Relaxed structures from a DFT study of Ba on Hf's site in HfZrO4 (Cmmm)

They can include metastable forms and reference structures, such as a clean host or a free molecule. Learned potentials proposed many of the starting structures, and made any amorphous part.

A periodic cell (BaHf23O96Zr24, charge +2), relaxed in r2SCAN with forces of up to 0.15 eV/Å left:
144
Lattice="-13.71 0 0 -6.855 -6.8707 9.7154 -6.855 6.8707 9.7154" pbc="T T T"
Zr -3.266 -0.01 1.587
Zr -9.909 -0.18 1.859
O -4.669 -0.029 3.223
O -15.661 0.127 3.244
O -11.482 -0.14 3.273
Hf -6.681 0.005 3.259
Hf -13.589 -0.121 3.402
O -8.804 0.016 3.428
O -17.073 -2.109 4.834
O -6.79 -1.334 4.834
Zr -17.063 0.016 4.847
O -6.764 1.297 4.843
O -10.378 2.128 4.837
Zr -6.86 3.413 4.84
O -10.294 -2.118 4.87
O -13.607 1.321 4.93
O -17.114 2.126 4.873
Zr -13.718 3.424 4.867
O -13.652 -1.35 4.961
Zr -10.301 0.017 4.97
Hf -17.161 -3.438 6.411
O -8.207 -3.403 6.438
O -5.501 -3.372 6.445
O -8.245 3.235 6.395
O -5.508 3.35 6.428
Hf -17.178 3.478 6.445
O -15.069 -3.482 6.478
O -12.366 -3.47 6.515
Hf -10.275 -3.419 6.499
O -15.754 0.03 6.488
O -8.902 0.005 6.505
Hf -6.813 -0.05 6.459
O -4.722 -0.01 6.451
Hf -10.299 3.389 6.528
O -15.08 3.458 6.476
O -12.384 3.469 6.501
Hf -13.693 0.024 6.556
O -11.607 -0.01 6.554
O -6.977 5.328 7.588
O -6.792 -5.496 7.839
O -17.105 -2.087 8.044
Zr -6.926 3.367 8.034
O -13.784 -5.578 8.091
O -17.178 -4.77 8.113
O -10.25 -4.765 8.094
Zr -13.725 -3.454 8.094
Zr -6.869 -3.514 8.07
O -10.254 -2.124 8.122
O -13.723 -1.342 8.115
O -6.851 -1.337 8.085
Zr -10.235 -0.019 8.141
Zr -17.124 0.056 8.075
O -13.703 1.338 8.131
O -6.797 1.279 8.076
O -10.299 2.101 8.135
O -17.166 2.153 8.086
Zr -13.742 3.447 8.102
O -10.233 4.748 8.08
O -17.184 4.857 8.13
O -13.808 5.562 8.106
Hf -17.143 -3.291 9.606
Ba -20.027 6.444 9.592
Hf -13.616 -6.864 9.722
O -15.099 -3.494 9.73
O -12.372 -3.477 9.708
Hf -10.282 -3.471 9.72
O -19.212 -3.353 9.704
O -18.46 -0.032 9.696
O -15.79 0 9.702
Hf -13.696 -0.014 9.722
O -11.612 -0.028 9.72
O -8.896 0.001 9.725
Hf -6.818 -0.006 9.663
Hf -17.169 3.424 9.691
O -8.207 3.447 9.705
O -15.102 3.45 9.708
O -12.385 3.508 9.715
Hf -10.301 3.458 9.725
O -19.27 3.611 9.691
O -11.6 6.846 9.711
O -8.905 6.867 9.715
O -15.892 -6.812 9.75
O -8.175 -3.519 9.755
O -18.536 -5.588 10.863
O -13.721 -5.568 11.335
O -10.29 -4.778 11.328
Zr -13.717 -3.452 11.328
Zr -20.554 -3.253 11.324
O -17.116 -2.141 11.325
O -10.24 -2.131 11.332
O -20.57 -1.281 11.341
O -13.73 -1.348 11.301
Zr -17.132 0.01 11.322
Zr -10.248 -0.01 11.313
O -20.525 1.299 11.314
O -13.725 1.332 11.293
O -17.179 2.121 11.31
O -10.289 2.108 11.312
Zr -13.743 3.436 11.33
O -17.175 4.763 11.324
O -13.838 5.57 11.333
O -17.344 -4.841 11.376
Zr -20.617 3.383 11.362
O -10.223 4.755 11.352
O -19.779 -5.409 11.546
O -20.622 5.391 11.71
O -21.879 -3.543 12.911
O -15.111 -3.517 12.914
O -12.364 -3.484 12.921
Hf -10.285 -3.472 12.932
O -18.476 -0.029 12.936
O -15.804 0.001 12.939
Hf -13.733 -0.009 12.897
O -11.635 -0.013 12.876
O -15.087 3.443 12.941
Hf -10.29 3.42 12.933
O -12.373 3.48 12.909
O -19.209 -3.278 12.982
O -22.642 0.019 12.957
Hf -20.563 0.045 12.974
O -21.928 3.288 13.011
O -19.221 3.355 12.978
Hf -17.174 3.399 12.994
Hf -17.169 -3.283 13.077
O -13.68 -1.353 14.442
O -10.292 -2.111 14.533
Zr -10.377 -0.007 14.486
O -13.651 1.335 14.452
O -17.098 -2.086 14.643
O -20.548 -1.328 14.56
Zr -17.148 0.044 14.574
O -20.474 1.302 14.6
O -17.153 2.12 14.582
O -10.356 2.102 14.56
Zr -20.559 3.384 14.593
Zr -13.709 3.44 14.553
O -22.551 0.024 16.012
Hf -13.698 0.022 16.074
O -15.771 0.073 16.117
Hf -20.436 -0.043 16.183
O -18.432 -0.021 16.223
O -11.531 -0.016 16.241
Zr -23.646 0.049 17.599
Zr -16.978 -0.003 17.828

A periodic cell (BaHf23O96Zr24, charge +1, atomic moments summing to 0.9 μB), relaxed in r2SCAN with forces of up to 0.15 eV/Å left:
144
Lattice="-13.71 0 0 -6.855 -6.8707 9.7154 -6.855 6.8707 9.7154" pbc="T T T"
O -8.975 0.008 0.012
Zr -3.25 -0.022 1.598
Zr -9.871 0 1.866
O -11.493 -0.083 3.21
O -4.701 0.006 3.212
Hf -6.7 0.015 3.272
O -15.763 -0.087 3.357
Hf -13.696 -0.115 3.371
O -8.806 0.015 3.47
Zr -6.854 -3.417 4.842
O -10.368 2.108 4.849
O -17.151 -2.126 4.881
O -10.326 -2.113 4.88
O -6.776 -1.316 4.853
Zr -3.449 -0.005 4.883
O -13.664 1.331 4.907
O -6.764 1.322 4.859
O -17.122 2.117 4.87
O -13.637 -1.336 4.952
Zr -10.375 -0.002 4.957
O -8.217 -3.385 6.434
O -8.231 3.338 6.41
O -15.076 -3.463 6.483
O -12.372 -3.478 6.514
Hf -17.172 -3.438 6.471
Hf -10.286 -3.444 6.487
O -5.513 -3.384 6.458
O -15.792 0.006 6.498
Hf -13.735 0.036 6.54
O -8.937 0.001 6.489
Hf -6.856 -0.015 6.476
O -4.766 -0.006 6.512
Hf -17.175 3.441 6.464
Hf -10.294 3.429 6.479
O -5.511 3.378 6.459
O -15.079 3.472 6.478
O -12.381 3.477 6.506
O -11.648 0.013 6.556
O -6.902 5.422 7.746
O -6.819 -5.476 7.875
O -13.788 -5.568 8.09
O -17.165 -4.836 8.126
O -10.232 -4.761 8.101
Zr -6.883 -3.475 8.072
Zr -13.733 -3.432 8.101
O -17.143 -2.139 8.116
O -10.305 -2.116 8.102
O -13.728 -1.324 8.114
O -6.842 -1.307 8.099
Zr -17.139 -0.003 8.108
Zr -10.257 -0.005 8.126
O -13.726 1.346 8.127
O -6.844 1.321 8.083
O -17.156 2.146 8.111
O -10.299 2.115 8.108
Zr -6.917 3.435 8.06
Zr -13.741 3.451 8.101
O -10.243 4.755 8.077
O -17.172 4.856 8.12
O -13.795 5.574 8.094
Ba -19.678 6.622 9.626
Hf -13.607 -6.862 9.724
O -19.241 -3.493 9.724
Hf -17.15 -3.455 9.72
O -15.079 -3.462 9.72
O -12.377 -3.481 9.715
Hf -10.288 -3.449 9.718
O -8.21 -3.349 9.703
O -18.479 0.008 9.719
O -15.794 0.008 9.721
Hf -13.706 0.002 9.727
O -11.623 -0.001 9.722
O -8.916 0.009 9.718
Hf -6.836 0.039 9.673
O -8.218 3.43 9.714
Hf -17.157 3.456 9.714
O -15.089 3.471 9.713
O -12.385 3.5 9.712
Hf -10.3 3.453 9.714
O -19.261 3.629 9.704
O -8.892 6.829 9.72
O -11.585 6.863 9.724
O -13.776 -5.563 11.342
O -17.177 -4.837 11.332
O -10.239 -4.769 11.342
Zr -13.729 -3.435 11.331
Zr -20.586 -3.256 11.317
O -17.149 -2.131 11.321
O -10.283 -2.115 11.335
O -20.565 -1.265 11.33
O -13.724 -1.332 11.31
Zr -17.144 0.008 11.332
Zr -10.251 0.004 11.316
O -20.549 1.334 11.325
O -13.726 1.342 11.306
O -17.169 2.15 11.32
O -10.292 2.117 11.326
Zr -13.739 3.447 11.334
O -17.169 4.844 11.304
O -10.254 4.752 11.349
O -13.787 5.576 11.345
O -21.286 -5.432 11.441
Zr -20.617 3.441 11.356
O -20.588 5.463 11.601
O -19.927 -5.392 11.683
O -15.075 -3.46 12.946
O -12.364 -3.48 12.916
Hf -10.291 -3.446 12.946
O -18.482 0.006 12.934
O -15.797 0.006 12.937
Hf -13.734 0.005 12.915
O -11.642 0.005 12.876
O -15.084 3.473 12.946
O -12.376 3.477 12.918
O -21.907 -3.385 12.969
Hf -17.154 -3.425 12.969
O -19.226 -3.321 12.966
O -22.646 0.013 12.957
Hf -20.569 0.054 12.963
O -21.931 3.367 13.011
O -19.229 3.4 12.973
Hf -10.295 3.432 12.956
Hf -17.176 3.453 12.968
O -13.646 -1.325 14.481
Zr -10.39 -0.002 14.49
O -13.65 1.347 14.478
Zr -20.562 -3.423 14.586
Zr -13.699 -3.429 14.562
O -17.128 -2.114 14.566
O -10.332 -2.11 14.559
O -20.498 -1.309 14.56
Zr -17.142 0.007 14.562
O -20.479 1.322 14.586
O -17.148 2.123 14.553
O -10.344 2.105 14.573
Zr -20.559 3.404 14.596
O -22.514 0.007 15.956
O -15.754 0.038 16.116
Hf -13.688 0.037 16.121
Hf -20.406 -0.018 16.175
O -18.41 -0.005 16.224
O -11.501 0.001 16.27
Zr -23.549 0.014 17.58
Zr -16.947 -0.002 17.845

A periodic cell (BaHf11O48Zr12, charge +2), relaxed in HSE06 with forces of up to 0.26 eV/Å left:
72
Lattice="6.855 -6.8707 0 -6.855 -6.8707 0 0 0 -9.7154" pbc="T T T"
O -1.392 -10.377 -9.684
O -2.186 -6.806 -9.674
O -4.864 -5.562 -8.623
Zr 3.541 -6.874 -8.15
Zr -0.054 -10.128 -8.114
O -3.466 -8.992 -8.123
O 3.458 -9.011 -8.103
O -0.198 -8.149 -8.098
O -0.017 -5.597 -8.12
O -3.732 -4.869 -8.091
O 3.337 -4.781 -8.131
Zr -0.102 -3.512 -8.088
O 0.775 -12.259 -7.956
Zr -3.079 -7.062 -7.884
O -0.146 -1.522 -7.792
O -1.375 -10.408 -6.539
O 1.289 -10.109 -6.49
O -4.672 -7.029 -6.538
O 2.153 -6.936 -6.51
O 4.823 -6.754 -6.498
O -1.456 -3.639 -6.478
O 1.284 -3.56 -6.491
Hf 3.343 -3.511 -6.469
Hf 3.344 -10.159 -6.383
Hf 0.132 -6.836 -6.442
Hf 0.042 -0.128 -6.413
O -2.014 -6.844 -6.31
O 0.118 -12.414 -4.919
Zr -0.057 -10.32 -4.873
O -3.491 -8.983 -4.893
O 0.016 -8.22 -4.894
Zr 3.446 -6.817 -4.869
O 0.106 -5.584 -4.851
O -3.621 -4.76 -4.903
Zr -0.055 -3.504 -4.869
O 0.055 -1.374 -4.892
O 3.473 -8.955 -4.82
Zr -3.579 -6.862 -4.847
O 3.388 -4.749 -4.845
O -2.024 -6.849 -3.404
Hf -0.018 -13.694 -3.277
Hf 3.342 -10.37 -3.254
O -1.409 -10.265 -3.279
O 1.276 -10.23 -3.251
Hf 0.125 -6.963 -3.268
O 4.774 -6.774 -3.307
O -1.437 -3.662 -3.325
O 1.286 -3.546 -3.265
Hf 3.347 -3.38 -3.255
O 2.145 -6.901 -3.24
O -4.682 -6.888 -3.116
O -0.185 -1.562 -2.093
O 0.021 -12.352 -1.806
Zr -3.064 -6.845 -1.793
O 3.455 -8.969 -1.692
Zr -0.12 -3.517 -1.695
Zr -0.088 -10.377 -1.643
O -3.491 -8.89 -1.566
O -0.158 -8.201 -1.624
Zr 3.556 -6.825 -1.625
O -0.083 -5.618 -1.646
O -3.514 -4.796 -1.575
O 3.39 -4.736 -1.641
Hf 3.368 -10.145 -0.104
Ba -6.309 -7.333 -0.121
O 1.28 -10.152 -0.021
Hf 0.08 -6.876 -0.044
O 2.101 -6.92 -0.036
O 4.746 -6.879 -0.016
O -1.427 -3.499 -0.006
Hf 3.363 -3.492 -0.026
O 1.237 -3.307 -0.04

A periodic cell (BaHf11O48Zr12, charge +1, net moment 1 μB), relaxed in HSE06 with forces of up to 0.22 eV/Å left:
72
Lattice="6.855 -6.8707 0 -6.855 -6.8707 0 0 0 -9.7154" pbc="T T T"
O -3.459 -8.909 -8.159
Zr 3.586 -6.911 -8.157
O -0.736 -12.286 -8.085
Zr -0.04 -10.123 -8.137
O 3.449 -9.024 -8.122
O -0.092 -8.137 -8.116
O -0.045 -5.576 -8.124
O -3.476 -4.863 -8.14
O 3.438 -4.76 -8.13
Zr -0.063 -3.467 -8.104
O 0.566 -12.281 -7.868
Zr -3.002 -6.88 -7.903
O -0.036 -1.458 -7.913
O -4.646 -6.962 -6.607
Hf 3.395 -10.319 -6.487
O -1.356 -10.248 -6.497
O 1.318 -10.189 -6.522
O 2.17 -6.888 -6.536
Hf 0.164 -6.835 -6.459
O -1.369 -3.543 -6.458
O 1.323 -3.532 -6.514
Hf 3.386 -3.449 -6.501
O 4.796 -6.965 -6.422
Hf 0.002 -0.175 -6.413
O -1.975 -6.866 -6.293
O 0.103 -12.427 -4.934
Zr 0 -10.315 -4.894
O -3.505 -8.992 -4.877
O 3.436 -9.013 -4.868
O 0.111 -8.213 -4.904
Zr -3.601 -6.897 -4.865
Zr 3.434 -6.891 -4.872
O 0.144 -5.572 -4.865
O -3.552 -4.802 -4.896
O 3.437 -4.771 -4.893
Zr 0.008 -3.502 -4.869
O 0.136 -1.379 -4.863
O -1.97 -6.889 -3.478
O -1.364 -10.274 -3.297
O 1.317 -10.256 -3.264
Hf 3.388 -10.34 -3.27
Hf 0.164 -6.944 -3.281
O 4.799 -6.84 -3.305
O -1.38 -3.579 -3.319
O 1.329 -3.555 -3.251
Hf 3.392 -3.457 -3.27
Hf -0.001 -13.689 -3.249
O 2.171 -6.91 -3.22
O -4.655 -6.881 -3.117
O -0.055 -1.483 -1.957
Zr -2.976 -6.881 -1.854
O 0.054 -12.359 -1.771
Zr -0.041 -10.364 -1.663
O 3.459 -9.031 -1.651
O -0.067 -5.595 -1.667
Zr -0.073 -3.462 -1.68
O -3.48 -8.898 -1.611
O -0.067 -8.189 -1.643
Zr 3.592 -6.901 -1.599
O -3.467 -4.866 -1.604
O 3.454 -4.757 -1.631
Ba -5.898 -7.225 -0.108
Hf 0.107 -6.848 -0.058
O 1.302 -10.296 -0.02
O -1.366 -10.216 -0.047
O -2.11 -6.874 -0.017
O 2.131 -6.891 -0.016
O 4.771 -6.935 -0.025
Hf -3.447 -3.456 -0.027
O -1.366 -3.497 -0.025
Hf 3.418 -3.454 -0.028
O 1.29 -3.312 -0.038

A periodic cell (BaHf11O48Zr12), relaxed in HSE06 with forces of up to 0.22 eV/Å left:
72
Lattice="6.855 -6.8707 0 -6.855 -6.8707 0 0 0 -9.7154" pbc="T T T"
O -0.619 -12.372 -8.169
Zr 3.589 -6.902 -8.162
Zr -0.029 -10.283 -8.1
O 3.446 -9.022 -8.121
O -3.451 -8.928 -8.145
O -0.087 -8.197 -8.115
O -0.074 -5.597 -8.121
O -3.433 -4.85 -8.122
O 3.447 -4.766 -8.132
Zr -0.053 -3.455 -8.103
Zr -3.025 -6.888 -7.887
O -0.028 -1.47 -7.864
O 0.79 -12.275 -7.796
O -4.623 -6.996 -6.58
O -1.356 -10.254 -6.469
Hf 3.397 -10.311 -6.482
O 1.333 -10.114 -6.478
Hf 0.146 -6.875 -6.474
O 2.159 -6.9 -6.545
O -1.369 -3.536 -6.454
O 1.333 -3.544 -6.515
Hf 3.398 -3.454 -6.496
Hf -0.012 -0.013 -6.501
O 4.77 -6.945 -6.432
O -1.983 -6.888 -6.288
O 0.094 -12.389 -4.92
Zr 0.008 -10.279 -4.874
O -3.512 -9.006 -4.865
O 3.449 -9.015 -4.852
O 0.095 -8.187 -4.868
Zr -3.605 -6.909 -4.861
Zr 3.418 -6.901 -4.883
O 0.131 -5.555 -4.894
O -3.562 -4.805 -4.896
O 3.435 -4.782 -4.89
Zr 0.007 -3.444 -4.883
O 0.119 -1.336 -4.922
O -1.996 -6.873 -3.45
O -1.377 -10.237 -3.297
O 1.325 -10.244 -3.251
Hf 0.134 -6.868 -3.28
O 4.773 -6.862 -3.314
Hf 6.831 -6.849 -3.3
O -1.378 -3.587 -3.319
O 1.328 -3.561 -3.257
Hf -3.464 -3.482 -3.264
Hf 3.396 -3.476 -3.267
O 2.147 -6.895 -3.227
O -4.677 -6.885 -3.124
O -0.066 -1.494 -1.989
O -0.024 -12.319 -1.871
Zr -3.023 -6.898 -1.836
Zr -0.056 -10.338 -1.655
O 3.445 -9.04 -1.652
O -0.082 -8.178 -1.661
Zr -0.06 -3.455 -1.669
O -3.481 -8.92 -1.62
Zr 3.559 -6.908 -1.61
O -0.079 -5.589 -1.632
O -3.471 -4.872 -1.594
O 3.453 -4.767 -1.623
Ba -6.099 -7.044 -0.1
O 1.305 -10.328 -0.031
O -1.367 -10.221 -0.035
O 4.747 -6.99 -0.049
O -2.138 -6.897 -0.011
Hf 0.085 -6.903 -0.03
O 2.113 -6.894 -0.019
Hf -3.446 -3.457 -0.016
O -1.365 -3.473 -0.025
Hf 3.422 -3.443 -0.022
O 1.296 -3.339 -0.031

A periodic cell (BaHf11O48Zr12, charge -2), relaxed in HSE06:
72
Lattice="6.855 -6.8707 0 -6.855 -6.8707 0 0 0 -9.7154" pbc="T T T"
Zr 0.003 -10.359 -8.08
O -3.432 -8.959 -8.092
O 3.441 -8.96 -8.092
O 0.006 -8.227 -8.067
Zr -3.356 -6.842 -8.096
Zr 3.377 -6.842 -8.096
O 0.003 -5.603 -8.109
O -3.373 -4.732 -8.096
O 3.389 -4.732 -8.097
Zr 0.002 -3.517 -8.059
O -0.001 -12.314 -7.851
O -0.001 -1.58 -7.638
Hf -3.43 -10.292 -6.471
Hf 3.438 -10.292 -6.471
O -1.349 -10.24 -6.455
O 1.358 -10.244 -6.458
Hf 0.006 -6.883 -6.462
O -4.727 -6.846 -6.495
O 4.737 -6.847 -6.489
Hf 0.005 -13.733 -6.438
O -2.068 -6.867 -6.431
O 2.079 -6.866 -6.436
O -1.352 -3.595 -6.437
O 1.361 -3.592 -6.441
O 0.006 -12.382 -4.857
Zr 0.006 -10.3 -4.858
O -3.498 -8.963 -4.857
O 3.503 -8.963 -4.858
O 0.009 -8.212 -4.858
Zr -3.449 -6.85 -4.858
Zr 3.453 -6.85 -4.858
O 0.008 -5.573 -4.858
O -3.495 -4.752 -4.857
O 3.502 -4.752 -4.858
Zr 0.006 -3.441 -4.857
O 0.008 -1.366 -4.858
Hf 0.004 -13.733 -3.277
O -1.348 -10.241 -3.259
O 1.358 -10.243 -3.257
O -2.068 -6.867 -3.284
Hf 0.006 -6.883 -3.253
O 2.079 -6.866 -3.279
O -1.352 -3.593 -3.278
O 1.362 -3.594 -3.275
Hf -3.43 -10.292 -3.244
Hf 3.439 -10.292 -3.245
O -4.727 -6.847 -3.221
O 4.737 -6.847 -3.226
O 0.001 -1.58 -2.077
O 0.001 -12.314 -1.864
Zr 0.003 -3.517 -1.656
Zr 0.004 -10.359 -1.635
O -3.432 -8.959 -1.623
O 3.44 -8.96 -1.623
O 0.007 -8.227 -1.648
Zr -3.357 -6.842 -1.619
Zr 3.376 -6.843 -1.619
O 0.003 -5.603 -1.607
O -3.374 -4.732 -1.619
O 3.388 -4.732 -1.618
Hf -3.423 -10.283 0
O -1.338 -10.314 0
O 1.347 -10.319 0.001
Hf 3.431 -10.284 0
Hf 0.009 -6.975 0
O -2.016 -6.907 0
O 2.032 -6.9 0
O 4.514 -6.754 0
O -4.494 -6.743 0.001
O -1.314 -3.36 0
O 1.322 -3.358 0
Ba 0.013 -0.334 0

A periodic cell (BaHf11O48Zr12, charge -1, net moment 1 μB), relaxed in HSE06:
72
Lattice="6.855 -6.8707 0 -6.855 -6.8707 0 0 0 -9.7154" pbc="T T T"
O -2.028 -6.871 -9.714
O -1.312 -3.311 -9.71
Ba -0.038 -0.46 -9.613
Zr 0.003 -10.376 -8.091
O -3.421 -8.935 -8.111
O 3.435 -8.934 -8.103
O -0.001 -8.251 -8.072
Zr -3.385 -6.814 -8.106
Zr 3.344 -6.812 -8.114
O 0.034 -5.651 -8.118
O -3.379 -4.707 -8.111
O 3.352 -4.706 -8.083
Zr -0.044 -3.674 -8.114
O 0.009 -12.334 -7.866
O 0.304 -1.672 -7.522
Hf 3.416 -10.264 -6.482
Hf -3.394 -10.236 -6.486
O -1.345 -10.241 -6.458
O 1.344 -10.243 -6.455
O -2.064 -6.867 -6.453
Hf 0.004 -6.93 -6.456
O 4.774 -6.87 -6.529
O -4.724 -6.789 -6.47
O -1.362 -3.558 -6.491
O 1.319 -3.454 -6.501
Hf 0.025 -13.639 -6.362
O 2.08 -6.872 -6.434
O -3.486 -8.941 -4.859
O 3.501 -8.949 -4.858
Zr -3.418 -6.821 -4.854
Zr 3.47 -6.836 -4.871
O 0.005 -5.548 -4.902
O -3.469 -4.727 -4.868
O 3.463 -4.73 -4.902
Zr -0.062 -3.403 -4.865
O 0.007 -12.365 -4.823
Zr 0.003 -10.267 -4.843
O -0.006 -8.205 -4.836
O -0.028 -1.338 -4.843
O -1.359 -10.288 -3.257
O -2.065 -6.833 -3.269
Hf 0.009 -6.835 -3.257
O 2.083 -6.844 -3.302
O -1.356 -3.577 -3.276
O 1.334 -3.579 -3.31
Hf 3.408 -3.414 -3.26
Hf 0.012 -13.727 -3.219
O 1.343 -10.276 -3.249
Hf 3.422 -10.283 -3.245
O -4.729 -6.821 -3.235
O 4.74 -6.814 -3.229
O 0.017 -1.569 -2.037
O 0.003 -12.373 -1.749
O -0.005 -8.243 -1.691
Zr 0.026 -3.529 -1.678
Zr -0.019 -10.399 -1.633
O -3.446 -8.951 -1.638
O 3.44 -8.94 -1.636
Zr -3.39 -6.827 -1.614
Zr 3.372 -6.821 -1.63
O 0.005 -5.606 -1.59
O -3.381 -4.713 -1.613
O 3.355 -4.713 -1.63
Hf -3.435 -10.267 -0.009
O -1.349 -10.308 0.001
O 1.333 -10.291 -0.006
Hf 3.407 -10.253 -0.011
Hf -0.009 -7.06 -0.035
O 2.016 -6.905 -0.013
O -4.543 -6.764 -0.002
O 4.509 -6.709 -0.005
O 1.304 -3.38 -0.003

A periodic cell (BaHf11O48Zr12, charge -1, net moment 1 μB), relaxed in HSE06 with forces of up to 0.16 eV/Å left:
72
Lattice="6.855 -6.8707 0 -6.855 -6.8707 0 0 0 -9.7154" pbc="T T T"
O -2.04 -6.9 -9.701
Zr 3.555 -6.897 -8.151
O -0.636 -12.353 -8.098
Zr -0.003 -10.278 -8.099
O -3.429 -8.961 -8.12
O 3.442 -9.015 -8.123
O -0.009 -8.21 -8.118
O -0.002 -5.588 -8.128
O -3.413 -4.808 -8.104
O 3.447 -4.769 -8.134
Zr -0.03 -3.47 -8.101
Zr -3.177 -6.881 -7.978
O 0.787 -12.284 -7.822
O -0.053 -1.5 -7.812
Hf 3.421 -10.305 -6.482
O -1.338 -10.234 -6.471
O 1.348 -10.135 -6.47
O -4.664 -7.002 -6.52
Hf 0.098 -6.872 -6.485
O 2.134 -6.898 -6.531
O -1.353 -3.557 -6.457
O 1.351 -3.542 -6.504
Hf 3.42 -3.453 -6.495
Hf -0.005 -0.012 -6.491
O -2.014 -6.885 -6.383
O 4.752 -6.945 -6.437
O 0.055 -12.38 -4.927
Zr 0.017 -10.277 -4.874
O -3.487 -9.009 -4.864
O 3.466 -9.009 -4.853
O 0.068 -8.187 -4.871
Zr 3.409 -6.897 -4.883
O 0.104 -5.558 -4.896
O -3.537 -4.798 -4.897
O 3.456 -4.786 -4.892
Zr 0.018 -3.442 -4.885
O 0.074 -1.345 -4.924
Zr -3.532 -6.905 -4.842
O -2.024 -6.875 -3.379
Hf -0.005 -13.718 -3.32
O 1.34 -10.252 -3.258
O -1.36 -10.23 -3.301
Hf 0.091 -6.868 -3.278
O 4.762 -6.856 -3.314
O -1.362 -3.603 -3.327
O 1.345 -3.561 -3.267
Hf -3.443 -3.481 -3.264
Hf 3.417 -3.476 -3.265
O -4.707 -6.88 -3.158
O 2.125 -6.891 -3.238
O -0.095 -1.524 -2.05
O -0.056 -12.3 -1.905
Zr -0.044 -10.331 -1.657
O 3.447 -9.029 -1.654
O -0.028 -8.187 -1.662
Zr -3.106 -6.893 -1.699
Zr -0.047 -3.469 -1.677
O -3.429 -8.96 -1.649
Zr 3.539 -6.902 -1.623
O -0.031 -5.585 -1.631
O -3.411 -4.825 -1.62
O 3.454 -4.77 -1.618
Ba -6.337 -7.069 -0.102
Hf -3.424 -10.298 -0.022
O 1.322 -10.335 -0.04
O -1.349 -10.227 -0.028
O 4.708 -6.98 -0.044
Hf 0.101 -6.91 -0.03
O 2.122 -6.89 -0.024
Hf -3.436 -3.461 -0.019
O -1.346 -3.46 -0.024
O 1.309 -3.323 -0.038

A periodic cell (BaHf11O48Zr12, charge +1, net moment 1 μB), relaxed in DD-RSH-CAM with forces of up to 0.19 eV/Å left:
72
Lattice="6.855 -6.8707 0 -6.855 -6.8707 0 0 0 -9.7154" pbc="T T T"
O -3.453 -8.907 -8.155
Zr 3.567 -6.909 -8.159
O -0.757 -12.273 -8.092
Zr -0.031 -10.117 -8.135
O 3.446 -9.026 -8.122
O -0.07 -8.138 -8.118
O -0.041 -5.581 -8.124
O -3.467 -4.86 -8.137
O 3.439 -4.752 -8.132
Zr -0.056 -3.474 -8.103
Zr -3.018 -6.876 -7.904
O -0.032 -1.467 -7.895
O 0.523 -12.283 -7.849
O -4.646 -6.951 -6.596
Hf 3.397 -10.318 -6.488
O -1.347 -10.245 -6.502
O 1.318 -10.193 -6.517
O 2.171 -6.883 -6.525
Hf 0.163 -6.841 -6.459
O -1.363 -3.545 -6.463
O 1.324 -3.534 -6.509
Hf 3.391 -3.448 -6.501
O 4.792 -6.96 -6.434
Hf -0.002 -0.185 -6.403
O -1.977 -6.871 -6.316
O 0.093 -12.432 -4.93
Zr 0.002 -10.315 -4.897
O -3.499 -8.992 -4.877
O 3.445 -9.013 -4.869
O 0.109 -8.209 -4.9
Zr -3.578 -6.895 -4.875
Zr 3.446 -6.889 -4.873
O 0.135 -5.579 -4.868
O -3.537 -4.799 -4.895
O 3.448 -4.766 -4.895
Zr 0.007 -3.511 -4.871
O 0.124 -1.384 -4.859
O -1.98 -6.89 -3.453
O -1.354 -10.27 -3.295
O 1.317 -10.258 -3.27
Hf 3.39 -10.336 -3.272
Hf 0.16 -6.94 -3.28
O 4.791 -6.847 -3.294
O -1.372 -3.577 -3.314
O 1.33 -3.557 -3.26
Hf 3.4 -3.461 -3.271
Hf -0.008 -13.693 -3.249
O 2.169 -6.906 -3.233
O -4.644 -6.881 -3.14
O -0.042 -1.493 -1.966
O 0.053 -12.355 -1.786
Zr -2.997 -6.877 -1.846
Zr -0.031 -10.364 -1.663
O -0.058 -5.599 -1.663
Zr -0.063 -3.47 -1.683
O 3.452 -9.033 -1.65
O -3.475 -8.899 -1.617
O -0.053 -8.187 -1.644
Zr 3.572 -6.897 -1.6
O -3.457 -4.861 -1.609
O 3.452 -4.749 -1.628
Ba -5.947 -7.224 -0.103
Hf 0.103 -6.851 -0.059
O 1.304 -10.312 -0.015
O -1.353 -10.209 -0.046
O -2.12 -6.878 -0.015
O 2.125 -6.886 -0.016
O 4.74 -6.938 -0.026
Hf -3.438 -3.458 -0.026
O -1.355 -3.496 -0.027
Hf 3.428 -3.443 -0.028
O 1.292 -3.313 -0.037
